DFT results

When the (001) surface of Li9Bi2Sb [Immm] (14.0 Å film) is calculated with HSE06@PBE, the ionization potential is 4.11 eV.
When the (010) surface plane of monoclinic Ga2S3 (t_film = 9.8 Å) is calculated with PBEsol, the ionization potential is 6.09 eV.
We ran PBE+D3(BJ) on a sheet of Ga2TeSe [P3m1] (4 layers) (remark: doubtful) and found that its ionization potential is 5.36 eV.
We ran PBEsol on the (010) surface plane of FeAsCl [Pmn2_1] (t_film = 11.4 Å) (remark: doubtful) and found that its ionization potential is 4.87 eV.
We ran r2SCAN on neutral Se_Ge (next to 2 S and 1 Se) in a sheet of Ge2SSe (32-atom host supercell) (remark: doubtful) and found that its ionization potential is 4.39 eV.
We ran r²SCAN+rVV10 on a nanosheet of Bi2Sb2STeSe4 [Pm] (1L) (remark: doubtful) and found that its ionization potential is 5.89 eV.
We ran PBE0@PBE on a sheet of HfZr2S6 and found that its ionization potential is 7.34 eV.
When a nanosheet of BAs [Fmm2] (2 ML) is calculated with HSE06 (remark: doubtful: the cell's symmetry or starting geometry may have kept it from a lower structure), the ionization potential is 5.05 eV.
We ran PBEsol on the (001) surface plane of tetragonal chalcocite (Cu2S) (t_film = 5.2 Å) and found that its ionization potential is 4.68 eV.
When the (11-20) surface of Sr2H3I [P-3m1] (4.2 Å film) is calculated with LDA, the ionization potential is 4.76 eV.
We ran PBE on the (11-20) surface plane of wurtzite ZnSe [P6_3mc] (t_film = 8.1 Å) and found that its ionization potential is 5.86 eV. Experimentally, ZnSe (F-43m) has an ionisation energy of 6.82 eV (vacuum-cleaved surface).
We ran LDA on the (11-20) surface of 2H-SiC [P63mc] (9.2 Å film, hydrogen-capped) and found that its ionization potential is 5.20 eV.
When a nanosheet of Hf2ZrTiN4Br4 [Fmm2] (2 ML) is calculated with rev-vdW-DF2 (remark: doubtful), the ionization potential is 6.65 eV.
We ran LDA on a nanosheet of HfPtS4 [P2/m] (1L) and found that its ionization potential is 6.19 eV.
When the (100) surface plane of ZrTiO4 [I-4m2] (t_film = 5.9 Å) is calculated with PBE, the ionization potential is 6.63 eV.
We ran PBEsol on the (0001) surface of β-Sn3N4 [P63/m] (3.4 Å film) and found that its ionization potential is 6.13 eV. When Sn3N4 (Fd-3m) is measured, the ionisation energy is 5.9 eV (film).